First-principles data

intermetallic Ta2RhCo (P4/mmm); GGA-PBEsol; atomic volume 14.5 Å³/atom
Hf3CN2 (I4/mmm); GGA-PBEsol; atomic volume 11.7 Å³/atom
AlB2-type CrB2 (P6/mmm); GGA-PBEsol; atomic volume 7.4 Å³/atom; vs expt.: volume 7.82 Å³/atom (diffraction)
Sn3SeS5 (R3); r2SCAN+D3(BJ); atomic volume 23.6 Å³/atom
PbZnS2 (Pmn21), at 1 GPa; r2SCAN+rVV10; atomic volume 24.2 Å³/atom
AgAlS2 (R-3m), -1% biaxial strain in the (0001) plane; PET-OMat-S (machine-learned potential); atomic volume 19.8 Å³/atom; vs expt.: unstrained AgAlS2 (P3m1): volume 18.14 Å³/atom (diffraction)
MgAlB4 (P6/mmm), 2 + 2 superlattice; LDA; atomic volume 8.7 Å³/atom
intermetallic Ta2W3Mo2 (R-3m); r²SCAN; atomic volume 16.3 Å³/atom
rubidium aluminum telluride RbAlTe2 (C2/c); r2SCAN+D3(BJ); atomic volume 37.7 Å³/atom
NiCo2GeSi2 (P4mm); HISS; atomic volume 11.0 Å³/atom
potassium rubidium silver selenide KRbAg2Se2 (P4mm); PET-MAD-S 1.6 (machine-learned potential); atomic volume 27.4 Å³/atom
MgSiO3 ilmenite, uniaxial [0001] strain of +4.5%; PET-OMAD-S (machine-learned potential); atomic volume 9.2 Å³/atom; vs expt.: unstrained MgSiO3 (R-3): volume 8.75 Å³/atom (diffraction)